crystal & space group & system & experiment & method & remark & result \\
\hline
TaTiN2 & P-6 & - & - & PBEsol & - & N(E) within ~0.4 eV of EF 0.382 states/eV per atom \\
tetrataenite (FeNi) & - & -2% strain applied along the [110] axis & unstrained FeNi (P4/mmm): volume = 11.49 Å³/atom (diffraction) & r2SCAN & - & V/N 11.1 Å3/atom \\
NaAgHgO2 & I4mm & at a pressure of 7.5 GPa & - & PBEsol & - & V/N 13.9 Å3/atom \\
GdCo2GeSi & I4mm & - & - & MACE-MPA-0 (machine-learned potential) & - & lowest zone-centre optic mode frequency (negative when imaginary) 109.1 cm^-1 \\
AsP & - & sheet, in-plane εxx = εyy = +1.5% & - & PBE+D3 & - & VBM depth below vacuum 4.67 eV \\
HInO2 & Pmn21 & - & - & r²SCAN+D4 & - & electron effective mass m* 0.26 m_e \\
osbornite (TiN) & - & - & - & r²SCAN+D3(BJ)-ATM & without LO-TO splitting & ω_max(Γ) 530 cm^-1 \\
Sr2ZrSnO6 & I4/m & +1.6% strain along the [001] axis, no transverse cell relaxation & - & PBEsol & - & total (electronic + ionic) dielectric constant 27.5 \\
MoSe2 & - & sheet, in-plane εxx = εyy = +0.5% & - & RPBE & - & VBM depth below vacuum 5.26 eV \\
Ga3AlB2N6 & Cm & at 5 GPa & - & PBEsol & - & V/N 9.1 Å3/atom \\
Dy11Ni4In9 & Cmmm & - & - & PBE & - & V/N 23.7 Å3/atom \\
TaVO5 & P21/m & -1% strain applied along the [100] axis & - & r2SCAN & doubtful: the cell's symmetry or starting geometry may have kept it from a lower structure & distance from tantalum to the closest atom in its first coordination shell 1.902 Å \\
TaZr3N4 & R-3m & - & - & LDA & - & N(E) within ~0.2 eV of EF 0.328 states/eV per atom \\
CoCu2 & I4/mmm & - & - & MACE-MPA-0 (machine-learned potential) & - & bulk elastic modulus 147 GPa \\
SnReSe4 & P2/m & - & - & LDA & - & net magnetic moment μ 0.00 μB per atom \\
Ru2Cl3Br3 & Amm2 & - & - & LDA & - & N(E) within ~0.2 eV of EF 0.729 states/eV per atom \\
Fe5Ni & Cmmm & - & - & PBE & - & net magnetic moment μ 1.95 μB per atom \\
Sn2AsBr & Amm2 & at a pressure of 2 GPa & - & rVV10 & doubtful & N(E) within ~0.2 eV of EF 0.151 states/eV per atom \\
2H-Si & - & - & Si (diamond, Fd-3m): bulk modulus = 99 GPa & MACE-MPA-0 (machine-learned potential) & - & bulk elastic modulus 86 GPa \\
Mg3Zn2S3Se2 & R3m & - & - & PBEsol & - & D_calc 3.375 g cm⁻³; mean nearest-neighbour distance 2.396 Å; a 3.996 Å; c-axis lattice parameter 48.87 Å; ⟨d⟩ from the Mg site to its 4 NNs 2.463 Å \\
ScAl3B2N6 & P3m1 & - & - & PBE & - & V/N 9.7 Å3/atom \\
AgAl3 & Cmmm & - & - & PBEsol & - & V/N 16.3 Å3/atom \\
Ag4VO4 & I-4 & +0.5% biaxial strain in the (100) plane & - & PBEsol & - & c-axis lattice parameter 4.264 Å; D_calc 7.004 g cm⁻³; mean nearest-neighbour distance 1.956 Å; distance from silver to the closest atom in its first coordination shell 2.234 Å; maximum distance from Ag to its first-shell neighbors 2.396 Å; out-of-plane strain normal to (100) -0.593 % \\
Ta2O5 & Cm & - & - & r2SCAN & - & shortest interatomic distance involving Ta 1.861 Å \\